DFT results

SnGeSe4 (space group C2/m) by r2SCAN meta-GGA (remark: doubtful: it includes the strain energy of another functional's geometry) -> formation energy -0.26 eV/atom
AlBNSb (space group R3m) by PET-OMat-S (machine-learned potential) -> formation energy -0.20 eV/atom
Si3CGe2 (space group P3m1) by DFT (PBE) (remark: doubtful: it includes the strain energy of another functional's geometry) -> formation energy 0.35 eV/atom
Ti2TaCo9 (space group P4/mmm) by DFT (PBEsol) -> formation energy -0.28 eV/atom
rock salt hafnium carbide (space group Fm-3m) by r2SCAN meta-GGA (remark: doubtful: it includes the strain energy of another functional's geometry) -> formation energy -1.14 eV/atom [measured: formation enthalpy = -54.2 kcal/mol (298 K)]
trigonal dititanium carbide (space group R-3m) by MACE-MPA-0 (machine-learned potential) -> formation energy -0.69 eV/atom
TiMoC (space group P3m1) by DFT (PBE) (remark: doubtful: it includes the strain energy of another functional's geometry) -> formation energy -0.49 eV/atom
Pb2MoWO8 (space group I-4) by r2SCAN meta-GGA (remark: doubtful: it includes the strain energy of another functional's geometry) -> formation energy -2.05 eV/atom
PbSiGe2 (space group R3m) by DFT (PBE) (remark: doubtful: it includes the strain energy of another functional's geometry) -> formation energy 0.26 eV/atom
3R-tungsten disulfide (space group R3m), nanosheet, number of layers: 1 by PET-OMAD-S+D3(BJ) (machine-learned potential) -> formation energy -0.86 eV/atom
BiSbSe3, nanosheet by SevenNet-0 (machine-learned potential) -> formation energy -0.34 eV/atom
LuGaO3 (space group P63/mmc) by DFT (PBE) (remark: doubtful: it includes the strain energy of another functional's geometry) -> formation energy -2.62 eV/atom
rubidium bromide (space group Pm-3m) by PET-MAD-S 1.6 (machine-learned potential) -> formation energy -2.07 eV/atom [measured: RbBr (Fm-3m): formation enthalpy = -394.59 kJ/mol (298 K)]
GeSi5 (space group Pm) by optB88-vdW (remark: doubtful: it includes the strain energy of another functional's geometry) -> formation energy 0.03 eV/atom
Cs3HF2 (space group Immm) by SevenNet-l3i5 (machine-learned potential) -> formation energy -1.81 eV/atom
InAsSb2Se2Te4 (space group Imm2) by DFT (PBE) (remark: doubtful: it includes the strain energy of another functional's geometry) -> formation energy 0.01 eV/atom
yttrium niobate (space group P2_1) by DFT (PBE) -> formation energy -3.07 eV/atom
Ge2SSe (space group Pmn21) by rev-vdW-DF2 -> formation energy -0.32 eV/atom
SiGe (space group R3m) by PET-OMat-S (machine-learned potential) -> formation energy 0.02 eV/atom
ScAlN2 (space group P4/mmm) by r2SCAN+D3(BJ)-ATM -> formation energy -1.68 eV/atom
zinc telluride by r2SCAN meta-GGA (remark: doubtful: it includes the strain energy of another functional's geometry) -> formation energy -0.54 eV/atom [measured: formation enthalpy = -119 kJ/mol (at 298 K)]
HfTaPtSe6 (space group Cm), nanosheet, number of layers: 1 by PBE+D3(BJ) -> formation energy -0.64 eV/atom
Pt4SSe4Te3 (space group Pm) by rev-vdW-DF2 -> formation energy -0.11 eV/atom
SiMoN2H4 (space group Amm2), sheet, 1 layer by DFT-LDA (remark: doubtful: it includes the strain energy of another functional's geometry) -> formation energy -0.05 eV/atom